Calculations on parkerite-type Rh<sub>3</sub>Bi<sub>2</sub>S<sub>2</sub> with r2SCAN meta-GGA yield a ρ of 9.34 g/cm^3, an E<sub>hull</sub> (compound itself excluded from the hull) of 11 meV/atom, a cohesive energy (E<sub>coh</sub>) of 4.25 eV atom⁻¹ and a DOS(E<sub>F</sub>) of 0.30 per eV per atom.

Calculations on the niobium beryllium carbide Nb<sub>4</sub>BeC<sub>2</sub> in Cmcm with r2SCAN meta-GGA yield a heat of formation of -0.5 eV atom⁻¹.

Calculations on stillwellite-type BaBAsO<sub>5</sub> with Boltzmann equation in r2SCAN yield a proportion of κ<sub>L</sub> due to wave-like phonon tunnelling at 300 K (Boltzmann equation, r2SCAN) of 33.51 %, a ratio of largest to smallest principal lattice thermal conductivity at 300 K from the phonon Boltzmann equation at the r²SCAN level of 3.33, a lattice thermal conductivity along the least conductive direction at 300 K (BTE, r2SCAN) of 0.83 W m⁻¹ K⁻¹, an average phonon linewidth-to-frequency ratio at 300 K from the Boltzmann transport equation with r2SCAN of 6.02 % and an isotropic average of the lattice thermal conductivity tensor at 300 K (Boltzmann transport, r2SCAN meta-GGA) of 1.47 W m⁻¹ K⁻¹.

Calculations on the (111) surface of RhCu2Al7 in P4/mnc with r2SCAN meta-GGA yield a surface energy of 1.4 J m⁻².

Calculations on chalcopyrite CuAlTe<sub>2</sub> with r2SCAN+rVV10 yield a lowest zone-centre optical mode frequency of 60 cm⁻¹, a highest zone-centre vibrational frequency including the LO shift of 334 cm⁻¹ and a largest eigenvalue of the static dielectric tensor of 10.3.

Calculations on the titanium tin oxide Ti<sub>9</sub>SnO<sub>20</sub> in C2/m with Boltzmann equation in r2SCAN yield an average phonon linewidth-to-frequency ratio at 300 K from the Boltzmann transport equation with r2SCAN of 16.40 %.

With HSE06 with spin-orbit coupling where it matters, averaged at 300 K, over all directions, we obtain for LaCuTeS in P21/c an average effective mass of holes with the HSE06 hybrid functional of 0.43 m₀.

With r2SCAN meta-GGA, we obtain for Ra3Ir2O9 in R-3c a volume per atom of 16 Å³ per atom.

Calculations on the magnesium hafnium nitride MgHf<sub>3</sub>N<sub>4</sub> in I4/mmm (spin-orbit: if heavy) with Ziman's formula (on r2SCAN's electron-phonon coupling, with PBEsol's spin-orbit correction) yield a relative increase in electron-phonon resistivity with temperature at 300 K in r²SCAN (spin-orbit correction included, if any) of 0.430 % per K.

Calculations on Ag5Au4Sn in P-1 with r2SCAN meta-GGA yield a ρ of 13.39 g/cm^3, an E<sub>hull</sub> (compound itself excluded from the hull) of 30 meV/atom, a cohesive energy (E<sub>coh</sub>) of 3.18 eV atom⁻¹ and a DOS(E<sub>F</sub>) of 0.28 per eV per atom.

With r2SCANh, we obtain for LiZnBO<sub>3</sub> in Cc a theoretical E<sub>gap</sub> of 5.3 eV.

Calculations on Sc<sub>5</sub>Si<sub>2</sub>Te<sub>2</sub> in Cmcm with r2SCAN meta-GGA yield a shear modulus of elasticity of 40 GPa and a Young modulus of 100 GPa.

Calculations on sulvanite Cu<sub>3</sub>NbSe<sub>4</sub> with HSE06 hybrid DFT yield a theoretical E<sub>gap</sub> of 2.3 eV. Experiment gives it a band gap of 2.14 eV (powder, optical absorption).

Calculations on moganite (SiO<sub>2</sub>) with r2SCAN meta-GGA (remark: without LO-TO splitting) yield a highest phonon wavenumber at q = 0 (without LO–TO splitting) of 1197 cm⁻¹. Experiment gives SiO2 (rutile (stishovite), P42/mnm) a highest zone-centre phonon of 967 cm⁻¹ (Raman scattering).

Calculations on grossite CaAl<sub>4</sub>O<sub>7</sub> (temperature: 300, mass of: Al, mass: 69.7) with Boltzmann equation in r2SCAN, with Al's mass set to 69.7 yield an orientation-averaged phonon thermal conductivity at 300 K from the Boltzmann transport equation using r²SCAN and a modified mass for one element of 8.41 W m⁻¹ K⁻¹, a maximum directional κ<sub>L</sub> at 300 K from the r2SCAN phonon Boltzmann transport equation with one element's mass modified of 10.63 W m⁻¹ K⁻¹, a lowest directional κ<sub>L</sub> at 300 K (r2SCAN, phonon BTE, mass of one element altered) of 7.06 W m⁻¹ K⁻¹, a ratio of κ<sub>ph</sub> along the most conductive direction to that along the least conductive at 300 K with one element assigned a different mass (Boltzmann transport, r²SCAN meta-GGA) of 1.51, a κ<sub>lat</sub> (avg., isotopically pure, 300 K, r2SCAN-BTE, mass of one element modified) of 8.43 W m⁻¹ K⁻¹ and a mean relative phonon linewidth at 300 K (BTE, r2SCAN, one element's mass changed) of 1.19 %.

With r2SCANh, we obtain for CdGaSbS in Pca21 a theoretical smallest direct gap of 1.46 eV, a theoretical E<sub>g</sub> (with SOC) of 1.34 eV, a ρ of 5.21 g/cm^3 and an E<sub>hull</sub> (compound itself excluded from the hull) of 31 meV/atom.